Simulation summary

1. Ga₃Mn₂ (No. 164), (0001)-plane biaxial strain: -2.4%: PBEsol+SOC total magnetic moment per atom 0.62 μB per atom
2. PbSnO3 (I4/mcm), +1.5% biaxial strain in the (001) plane: HSE06 computed minimum direct band gap 3.398 eV, ΔE vs. the undeformed cell 4.620 meV per atom, mean in-plane stress σ_∥ (positive = tensile) 3.853 GPa; vs experiment: unstrained PbSnO3 (Fd-3m): band gap = 2.8 eV (powder, UV-vis diffuse reflectance)
3. Ag₄CuNiW₂ (No. 129): MACE-MPA-0 (machine-learned potential) V/N 15.5 Å³ per atom
4. ZrMoWO8 (Cm), at 6 GPa: GW (G₀W₀@PBE) computed minimum direct band gap 4.702 eV
5. MnRu₅Si₄ (No. 123): PBEsol (remark: not the ground state) incompressibility 264 GPa
6. Sb2AlNAs2 (P-3m1): r2SCAN DOS near E_F (about ±0.2 eV) 0.220 states/eV per atom
7. KAg2PCl6 (R3), +3% biaxial strain in the (0001) plane, other dimensions held: HSE06 (remark: doubtful) hole effective mass m_h* harmonically averaged over directions 1.999 mₑ
8. orthopyroxene magnesium metagermanate: CAM-B3LYP computed minimum direct band gap 8.329 eV; vs experiment: optical gap = 5.68 eV (polycrystal, 295 K, diffuse reflectance)
9. FePdS₂ (No. 187), -3% axial strain along [0001] at fixed cross-section: HSE06 computed band-gap energy 0.00 eV
10. Ba₂BiLuO₆ (No. 12): PBEsol electron effective mass m* 0.35 mₑ
11. AuFePd₆ (No. 123): PBEsol DOS near E_F (about ±0.2 eV) 0.975 states/eV per atom, spin polarization around the Fermi energy -26.15 %, highest spin magnetic moment among all atomic sites 3.321 Bohr magnetons
12. InZr₂ (No. 63), constrained to the Ti₂In lattice: r2SCAN DOS near E_F (about ±0.2 eV) 0.706 states/eV per atom
13. Al₂InN₄Y (No. 156): PET-OMat-S (machine-learned potential) V/N 13.8 Å³ per atom
14. AgKRbSb (No. 187): SevenNet-l3i5 (machine-learned potential) (remark: without LO-TO splitting) highest optical phonon frequency at Γ 128 cm-1
15. As₂BaZr (No. 194), (101̄0)-plane biaxial strain: -0.5%: PBEsol V/N 25.6 Å³ per atom
16. ordered Zr₀.₅Ti₀.₅S₀.₅Se₁.₅ (No. 6): r2SCAN+rVV10 shortest S nearest-neighbour distance 2.448 Å, longest center-to-vertex distance in the S coordination polyhedron 2.544 Å
17. CGe₂Si₂ (No. 44), (100)-plane biaxial strain: -3.6%: GFN1-xTB (tight binding) V/N 17.7 Å³ per atom
18. L10 RhV, shear strain of +3.38% between the [110] and [001] directions: PBEsol+DMFT largest screened d-shell local moment in the paramagnetic phase 0.398 Bohr magnetons, highest instantaneous on-site magnetic moment of the d electrons 1.922 Bohr magnetons, ratio of the quasiparticle effective mass to the band mass 1.370
19. AgMoPt (No. 65): EAM (force field) (remark: doubtful: it relaxed to a cell whose proportions differ from the given one's by over 8%) V/N 16.0 Å³ per atom
20. CrO₆RbTe (No. 149), at 5 GPa: PBEsol highest spin magnetic moment among all atomic sites 0.974 Bohr magnetons, MCA energy (positive for easy-axis anisotropy) -0.011 meV per atom, MAE density (easy axis if positive) -0.124 MJ/m³, orbital magnetic moment of the most magnetic element -0.004 Bohr magnetons
21. Pd3CoPtNi5 (Pm), +3% biaxial strain in the (001) plane, other dimensions held: BEEF-vdW DOS near E_F (about ±0.2 eV) 1.447 states/eV per atom, spin polarization around the Fermi energy -74.89 %, highest spin magnetic moment among all atomic sites 1.937 Bohr magnetons
22. GaSiZr₄ (No. 97): HSE12 single-crystal elastic constant C33 251.1 GPa, single-crystal elastic constant C44 104.2 GPa, Poisson's ratio from the Hill-averaged bulk and shear moduli 0.215, longitudinal sound velocity v_l (polycrystalline) 6.097 km/s, transverse elastic wave velocity in the polycrystal 3.674 km/s, θ_D from elastic constants 446.9 K
23. CrNSc₃ (No. 221): HSE06 (remark: not the ground state) single-crystal elastic constant C44 81.67 GPa, highest spin magnetic moment among all atomic sites 4.479 Bohr magnetons, Poisson's ratio from the Hill-averaged bulk and shear moduli 0.218, longitudinal sound velocity v_l (polycrystalline) 7.386 km/s, transverse elastic wave velocity in the polycrystal 4.436 km/s, θ_D from elastic constants 558.8 K
24. HgS₂Ti (No. 166): r2SCAN E_form -1.14 eV atom⁻¹